foordite tin niobate
functional: HSE06
calculated band gap: 2.65 eV
experimental value: optical gap 2.3 eV (powder, diffuse reflectance)

Ca1 Sn4 Te5 (I4/mmm, #139)
functional: HSE06
calculated band gap: 0.54 eV

Fe1 Li1 O8 Si3 (P$\bar{1}$, #2)
functional: r2SCAN+U
calculated band gap: 3.69 eV

Cs2AgNbSe4 (Fddd)
functional: DD-RSH-CAM with spin-orbit coupling
calculated band gap: 3.55 eV

Ir2 P2 Pm1 (P4/nmm, #129)
functional: r²SCAN
remark: 4f levels left out
calculated band gap: 0.00 eV

Cd2NiTeO6 (P21/c)
functional: HSE06
calculated band gap: 2.89 eV

SrHfN2 (P4/nmm)
functional: HSE06
calculated band gap: 2.60 eV

Er1 O4 Pa1 (P4/mmm, #123)
functional: HSE06
remark: 4f levels left out
calculated band gap: 4.10 eV

Ba3In2P4 (C2/c)
functional: DD-r2SCANH with spin-orbit coupling
calculated band gap: 2.03 eV

F44 Pa3 Rh1 Sr8 (P1, #1)
functional: HSE06
calculated band gap: 1.15 eV

As2 S2 Se1 (P2$_{1}$/c, #14)
functional: HSE06
calculated band gap: 2.47 eV
experimental value: As2 S2 Se1 (amorphous): optical gap 1.79 eV (298 K, photon energy where absorption coefficient is about 8 cm-1, optical transmission)

La1 Te3 Y1 (Pnma, #62)
functional: HSE06
calculated band gap: 0.65 eV

kochkarite (PbBi$_{4}$Te$_{7}$) (P$\bar{3}$m1, #164)
functional: HSE06+D3
calculated band gap: 0.68 eV
experimental value: band gap 0.2 eV

AgCd2InSe4 (I-42m)
functional: HSE06
calculated band gap: 1.17 eV

CaO$_{2}$ (calcium peroxide) (I4/mmm, #139)
functional: HSE06
calculated band gap: 5.01 eV

Se4 Sn1 Tb2 (P2/m, #10)
functional: HSE06
remark: 4f levels left out
calculated band gap: 1.47 eV

FeAlTiO5 (C2/m)
functional: r2SCAN+U
calculated band gap: 2.43 eV

Br4 Cs2 Sr1 (I4/mmm, #139)
functional: HSE06
calculated band gap: 5.32 eV

thortveitite-type indium disilicate
functional: HSE06
calculated band gap: 4.71 eV

Al1 As1 Ga1 P1 (R3m, #160)
functional: HSE06
calculated band gap: 2.08 eV

Ba12 Co1 O28 Ru3 (P1, #1)
functional: HSE06
calculated band gap: 0.00 eV

SrTiO$_{3}$ (strontium titanate) (R3m, #160)
functional: HSE06
calculated band gap: 3.57 eV
experimental value: SrTiO3 (cubic perovskite, Pm-3m): band gap 3.2 eV

Al3 B2 Fe5 (P4/mbm, #127)
functional: r²SCAN
calculated band gap: 0.00 eV

B1 Ca2 N1 (Cmcm, #63)
functional: HSE06
calculated band gap: 0.00 eV

MgCdZn2S4 (I-4)
functional: HSE06
calculated band gap: 3.27 eV

Al2Ti7O15 (C2/m)
functional: r²SCAN
calculated band gap: 0.00 eV

Sc4GeTe3 (Cmmm)
functional: r2SCAN+rVV10
calculated band gap: 0.00 eV

ordered Mg$_{0.5}$Cd$_{0.5}$O (R$\bar{3}$m, #166)
functional: DD-RSH-CAM with spin-orbit coupling
calculated band gap: 4.03 eV

Rh1 Se32 Te7 (P1, #1)
functional: r2SCAN+rVV10
calculated band gap: 0.00 eV

LiGeTe2 (P-1)
functional: HSE06
calculated band gap: 0.99 eV

B2 Co2 La1 (I4/mmm, #139)
functional: r²SCAN
calculated band gap: 0.00 eV
experimental value: band gap 0 eV (metallic, no gap)

Ca6SnO8 (Fm-3m)
functional: DD-RSH-CAM with spin-orbit coupling
calculated band gap: 6.53 eV